When Na2Hf2O5 [P4/mmm, No. 123] is calculated with MACE-MPA-0 (machine-learned potential), the mean atomic volume is 14.5 Å3/atom.
We ran PBE on tetragonal WSi2 [I4/mmm] (-1% biaxial strain in the (001) plane) and found that its mean atomic volume is 13.4 Å3/atom. Experimentally, unstrained WSi2 (I4/mmm) has a volume of 13.48 Å³/atom (diffraction).